Calculations on hcp Sr [P63/mmc] with GGA-PBEsol yield an elastic constant C13 of 4.39 GPa, an elastic constant C33 of 26.54 GPa, an elastic constant C44 of 6.25 GPa, a Poisson's ratio (Hill) of 0.268, a polycrystalline longitudinal elastic wave velocity vl of 2.735 km/s and a transverse elastic wave velocity in the polycrystal of 1.539 km/s. Experiment gives Sr (Fm-3m) a transverse speed of sound of 1520 m/s. Experiment gives Sr (fcc, Fm-3m) a Poisson's ratio of 0.28 (polycrystal). Experiment gives Sr (α (Cu type, fcc), Fm-3m) a longitudinal speed of sound of 2780 m/s.

Calculations on hcp Lu with GGA-PBEsol yield an elastic constant C13 of 23.96 GPa, an elastic constant C33 of 103.8 GPa, an elastic constant C44 of 34.06 GPa, a Poisson's ratio (Hill) of 0.218, a polycrystalline longitudinal elastic wave velocity vl of 3.051 km/s and a transverse elastic wave velocity in the polycrystal of 1.833 km/s. In the lab, it shows a C13 of 28 GPa (hcp, single crystal, 300 K), a C33 of 82.47 GPa (hcp, single crystal, 147.4 K), a C44 of 26.79 GPa (single crystal, ultrasonic), a Poisson's ratio of 0.261 (298 K), a longitudinal speed of sound of 2.765 km/s (293 K) and a transverse speed of sound of 1.574 km/s (293 K).

Calculations on HfSiC2 [P3m1] with GGA-PBEsol yield an elastic constant C13 of 131.5 GPa, an elastic constant C33 of 240.2 GPa, an elastic constant C44 of 45.29 GPa, a Poisson's ratio (Hill) of 0.336, a polycrystalline longitudinal elastic wave velocity vl of 5.888 km/s and a transverse elastic wave velocity in the polycrystal of 2.928 km/s.

Calculations on ZrVC2 [P4/mmm] with GGA-PBEsol yield an elastic constant C13 of 108.0 GPa, an elastic constant C33 of 575.7 GPa, an elastic constant C44 of 161.7 GPa, a Poisson's ratio (Hill) of 0.216, a polycrystalline longitudinal elastic wave velocity vl of 8.855 km/s and a transverse elastic wave velocity in the polycrystal of 5.332 km/s.